Calculated properties

Formula; Symmetry; System; experiment; Method; Remark; Result
LaYAl2O6; R32; -; -; r2SCAN; -; "ρ_calc 5.959 g/cm^3; avg. NN distance rNN 1.988 Å; lattice parameter a 5.317 Å; cell length c 12.90 Å; mean distance d_avg of the 3 nearest atoms from the Y site 2.295 Å"
Si2CGe; P-4m2, No. 115; (001) in-plane biaxial strain of +1%; -; PBE; -; mean atomic volume 15.6 Å³/atom
lithium palladium hydride (Li2PdH4); I4/mmm, No. 139; -; -; LDA; -; mean atomic volume 8.7 Å³/atom
TiHf2C2N; I4mm, No. 107; -; -; PET-MAD-S 1.6 (machine-learned potential); -; lowest zone-center optical phonon frequency (negative if imaginary) 115.8 cm⁻¹
Ru-Rh compound RuRh; C2/m, No. 12; (100) in-plane biaxial strain of +0.8%; -; PBE; -; "lattice parameter a 8.927 Å; lattice parameter b 2.713 Å; cell length c 4.720 Å; ρ_calc 12.03 g/cm^3; avg. NN distance rNN 2.681 Å; d_min(Ru–first shell) 2.675 Å"
VAsI; -; isolated sheet; -; PBEsol; -; "electronic density of states near the Fermi level (within about 0.2 eV) 1.395 states/eV per atom; degree of spin polarisation around EF 99.75 %; maximum site-projected spin moment 1.153 μ_B"
MoSeTe; P-6m2; -; -; vdW-DF2; -; mean atomic volume 27.1 Å³/atom
Y4PN3; Pm-3m, No. 221; -; -; optB88-vdW; -; calculated bandgap 0.00 eV
Ru-Co-Al compound RuCoAl2; P4/mmm, No. 123; under 9 GPa pressure; -; PBE; -; "electronic density of states near the Fermi level (within about 0.2 eV) 0.532 states/eV per atom; mean Fermi velocity ⟨vF⟩ 4.083 10⁵ m/s"
Mo-Ag compound MoAg; Cmmm, No. 65; -; -; PBE; -; "electronic density of states near the Fermi level (within about 0.2 eV) 0.724 states/eV per atom; mean Fermi velocity ⟨vF⟩ 5.423 10⁵ m/s"
PtHfSe2Te2; -; isolated sheet, isotropic in-plane strain of +1.5%; -; HSE06@PBE; doubtful; E_vac − E_VBM 5.17 eV
Pd-Fe-Ga-Al compound PdFeGaAl; P4mm, No. 99; -; -; SevenNet-l3i5 (machine-learned potential); -; compression modulus 205 GPa
AlGa5N5P; P3m1, No. 156; (0001) in-plane biaxial strain of +1.5%; -; PBE; -; "electronic density of states near the Fermi level (within about 0.4 eV) 0.044 states/eV per atom; strain energy 5.609 meV per atom; avg. in-plane stress (+ = tension) 4.562 GPa"
magnesium nickel oxide (MgNi2O3); P-3m1, No. 164; (0001) in-plane biaxial strain of -3%; -; PET-OMat-S (machine-learned potential); -; "strain energy 18.91 meV per atom; avg. in-plane stress (+ = tension) -11.24 GPa"
Al3P2As; P3m1, No. 156; -; -; PW91; -; calculated bandgap 1.39 eV
delafossite copper aluminum oxide; R-3m, No. 166; -; volume = 10.04 Å³/atom (diffraction); PBEsol; -; mean atomic volume 9.9 Å³/atom
Cd2Bi2S4IBr; Cm; +1.2% biaxial strain in the (001) plane; -; PET-OMAD-S (machine-learned potential); -; "strain energy 1.411 meV per atom; avg. in-plane stress (+ = tension) 0.745 GPa"
ordered Hf0.25Ti0.75Si; Pm, No. 6; -2.4% strain applied along the [001] axis; -; PBE; -; calculated bandgap 0.00 eV
tantalum vanadium oxide (TaVO4); P-421m, No. 113; antiferromagnetic order between adjacent (100) planes; -; PBEsol; -; mean atomic volume 10.9 Å³/atom
HfSi6C7; R3m, No. 160; -; -; GFN1-xTB (tight binding); -; calculated minimum direct energy gap 1.373 eV
SiP; -; sheet; -; PBEsol; -; E_vac − E_VBM 5.77 eV
ordered PtS0.5Se1.5; C2/m, No. 12; -; -; PBE+D3(BJ); -; "electronic density of states near the Fermi level (within about 0.4 eV) 0.231 states/eV per atom; energy relative to the Pm ordering 0.906 meV per atom"
cryolite-type sodium yttrium chloride; -; -; -; PBE0@PBE; -; calculated minimum direct energy gap 7.636 eV
cadmium cobalt tantalum oxide (CdCoTa2O7); Ima2, No. 46; -; -; PBE+U; -; formation energy -2.59 eV per atom